compound, symmetry, theory, atomic volume [Å3/atom], experiment
Ba3Sr2In4, P-3m1, r2SCAN+D3(BJ)-ATM, 37.3, -
V6Cr2Mo3In, Immm, HSE06, 13.8, -
Ti4CuAg11, Pm-3m, r2SCAN, 16.6, -
Y2Fe2CSn2, C2/m, r2SCAN, 18.6, -
Ti3Ga, Pmmn, r2SCAN+rVV10, 16.1, Ti3Ga (P63/mmc): volume 16.54 Å³/atom (diffraction)
TiNi2Al5, I4/mmm, MACE-MPA-0 (machine-learned potential), 13.8, -
MgPbSSe, P-6m2, PBEsol, 23.0, -
Ag5Sn, R32, HSE06, 18.6, -
HfNb2WC4, Cm, PET-OMat-S (machine-learned potential), 11.4, -
LuH2O2Cl, P2_1/m, PET-MAD-S 1.6 (machine-learned potential), 11.4, "volume 11.46 Å³/atom (140 K, diffraction)"
W2VSe6, Cm, rev-vdW-DF2, 20.2, -
Ti2CoNiSi2, Pmc21, PET-OMat-S (machine-learned potential), 13.1, -